{"formula": "WMoGeSi3", "sg": "P4/mmm, tetragonal", "xc": "DFT (r2SCAN)", "a [angstrom]": 3.235, "unit cell dimension c [angstrom]": 15.82, "mass density [g cm⁻³]": 8.760, "average nearest-neighbor distance [angstrom]": 2.596}
{"formula": "4H-SnS2", "sg": "P63mc", "xc": "DFT-LDA", "lowest optical phonon frequency at Γ (imaginary shown as negative) [cm-1]": 32.63}
{"formula": "Cu2ZnI2Cl2", "sg": "Cmm2, orthorhombic", "xc": "DFT-LDA", "B0 [GPa]": 36}
{"formula": "tetragonal FeSi2", "case": "-2% axial strain in the [001] direction", "xc": "hybrid DFT (HSE06)", "mean density of states in a window of roughly ±0.2 eV centred on EF [states/eV per atom]": 0.323, "Fermi velocity averaged over the Fermi surface [10⁵ m/s]": 3.132, "strain energy [meV per atom]": 7.492, "σ_uniaxial (tensile > 0) [GPa]": -10.05}
{"formula": "Ba2GaNbO6", "sg": "Fm-3m, cubic", "xc": "mBEEF", "E_f [eV per atom]": -2.9}
{"formula": "PdPtGe", "sg": "P4/nmm, tetragonal", "xc": "SevenNet-0 (machine-learned potential)", "lowest optical phonon frequency at Γ (imaginary shown as negative) [cm-1]": 26.64}
{"formula": "D03-ordered Fe3Al", "xc": "hybrid DFT (HSE06)", "mean density of states in a window of roughly ±0.2 eV centred on EF [states/eV per atom]": 0.532, "spin polarization around the Fermi energy [%]": -57.20, "largest local spin magnetic moment μ_spin [μ_B]": 3.114, "lab value": "ordered moment 2.14 μB (ordered bcc, for Fe, Fe site with eight Fe neighbours)"}
{"formula": "MgY3C", "sg": "Pm-3m", "xc": "LAK", "E_f [eV per atom]": -0.3}
{"formula": "Pt4I3Br5", "sg": "P1, triclinic", "xc": "hybrid DFT (HSE06)", "theoretical Eg [eV]": 2.3}
{"formula": "NbNiGe", "sg": "F-43m, cubic", "xc": "hybrid DFT (HSE06)", "theoretical Eg [eV]": 0.0}
{"formula": "HfZrPtS6", "sg": "P3m1, trigonal", "xc": "r2SCAN+D3(BJ)", "directional harmonic mean hole mass ⟨1/mh*⟩⁻¹ [m0]": 1.010}
{"formula": "BaSr", "sg": "Pm-3m, cubic", "xc": "DFT (r2SCAN)", "volume per atom [A^3/atom]": 61}
{"formula": "SrGa2Se2Te2", "sg": "Cccm, orthorhombic", "case": "same cell size and shape as BaGa2Se2Te2", "xc": "hybrid DFT (HSE06)", "theoretical Eg (direct) [eV]": 1.961}
{"formula": "antiperovskite Gd3AlC", "xc": "HSEsol", "mean density of states in a window of roughly ±0.2 eV centred on EF [states/eV per atom]": 0.341, "spin polarization around the Fermi energy [%]": -31.84, "largest local spin magnetic moment μ_spin [μ_B]": 7.020}
{"formula": "Li2AcAlSe3S", "sg": "Cm", "xc": "r2SCAN+D3(BJ)-ATM+SOC", "E_f [eV per atom]": -1.7}
{"formula": "wolframite InTaO4", "case": "+1% axial strain in the [010] direction", "xc": "r2SCAN+SOC", "strain energy [meV per atom]": 0.634, "σ_uniaxial (tensile > 0) [GPa]": 1.680}
{"formula": "orthorhombic LaScO3", "sg": "Pnma, orthorhombic", "case": "+1.2% axial strain in the [010] direction", "xc": "DD-RSH-CAM", "theoretical Eg [eV]": 7.4, "lab value": "unstrained LaScO3 (Pnma): band gap 6.0 eV (onset of optical conductivity)"}
{"formula": "Ti2CN", "sg": "P-3m1, trigonal", "xc": "DFT (PBEsol)", "phonon resistivity ρph perpendicular to c at T = 300 K [μΩ·cm]": 19.01, "phonon-limited resistivity along the c axis at 300 K [μΩ·cm]": 33.98, "total EPC strength λ": 0.424, "electron mean free path (EMFP) at 300 K [nm]": 7.892}
{"formula": "V2TaIr", "sg": "P42/mmc, tetragonal", "xc": "vdW-DF-cx", "remark": "doubtful: it includes the strain energy of another functional's geometry", "E_f [eV per atom]": -0.4}
{"formula": "Cs2Pb2I4ClBr", "sg": "Amm2", "xc": "r2SCAN+SOC", "directional harmonic mean hole mass ⟨1/mh*⟩⁻¹ [m0]": 0.170}
{"formula": "YAg2Ga2", "sg": "I4/mmm, tetragonal", "xc": "DFT (PBEsol)", "remark": "without LO-TO splitting", "highest optical phonon frequency at Γ [cm-1]": 257}
{"formula": "Pd5GeP", "sg": "P4/mmm, tetragonal", "xc": "hybrid DFT (HSE06)", "mean density of states in a window of roughly ±0.2 eV centred on EF [states/eV per atom]": 0.379}
{"formula": "PtMnS4", "sg": "P2/m, monoclinic", "xc": "rVV10", "remark": "not the ground state", "Hill-averaged shear modulus GH [GPa]": 26.20, "Young's modulus (Voigt–Reuss–Hill average) [GPa]": 65.41, "largest local spin magnetic moment μ_spin [μ_B]": 2.857, "Poisson's ratio (Hill)": 0.248}
{"formula": "HfIn3", "sg": "Fmmm, orthorhombic", "xc": "hybrid DFT (HSE06)", "mean density of states in a window of roughly ±0.4 eV centred on EF [states/eV per atom]": 0.286}
{"formula": "BaCd2S3", "sg": "Immm, orthorhombic", "case": "same cell size and shape as BaSr2S3", "xc": "DFT (r2SCAN)", "theoretical Eg (direct) [eV]": 0.991}
{"formula": "GaPSe4", "sg": "P-42c", "case": "at 1 GPa", "xc": "DFT-LDA", "theoretical Eg (direct) [eV]": 1.462}
{"formula": "SnPb2O4", "sg": "P1, triclinic", "case": "(001) in-plane biaxial strain of +3%", "xc": "r2SCAN+rVV10", "maximum distance from Pb to its first-shell neighbors [angstrom]": 2.271, "out-of-plane strain ε⊥ for the (001) orientation [%]": -2.667}
{"formula": "eta-Mn3N2", "sg": "I4/mmm", "case": "+1.5% biaxial strain in the (001) plane", "xc": "hybrid DFT (HSE06)", "theoretical Eg [eV]": 0.0}
{"formula": "Ca4NBiTe", "sg": "Cmcm, orthorhombic", "xc": "DFT (PBEsol)", "lowest optical phonon frequency at Γ (imaginary shown as negative) [cm-1]": 62.92, "average κL at 300 K [W/mK]": 3.071, "directionally averaged lattice thermal conductivity at 300 K without isotope scattering [W/mK]": 3.091}
{"formula": "CdMg3STe3", "sg": "R3m, rhombohedral", "xc": "DFT (r2SCAN)", "remark": "doubtful", "directional harmonic mean hole mass ⟨1/mh*⟩⁻¹ [m0]": 0.438}
{"formula": "CsRb2PF6", "sg": "R3", "xc": "CAM-B3LYP", "theoretical Eg (direct) [eV]": 9.182, "Hill-averaged shear modulus GH [GPa]": 2.44, "Young's modulus (Voigt–Reuss–Hill average) [GPa]": 6.80, "elastic stiffness c11 [GPa]": 18.27, "elastic stiffness c12 [GPa]": 13.93, "elastic stiffness c13 [GPa]": 4.20}
{"formula": "Ta6Cu3Ag", "sg": "Amm2, orthorhombic", "xc": "HSEsol+SOC", "mean density of states in a window of roughly ±0.2 eV centred on EF [states/eV per atom]": 0.473}